Computed values

As measured, SnO2 (P42/mnm) has a volume of 11.91 Å³/atom (diffraction). PBEsol gives SnO₂ [Pbca] a volume of 12.8 Å³ per atom.
MACE-MPA-0 (machine-learned potential) gives Cs₂Rb₂KCuSb₂ [R3̄m] (-1% isotropic strain within the (101̄0) plane) a volume of 41.2 Å³ per atom.
HSE06 gives BaSrCaLaTe4 [P2/m] a volume of 36.3 Å³ per atom.
MS-B86bl predicts that Ba₄AsTe₂Br [I4/mmm] has a volume of 42.9 Å³ per atom.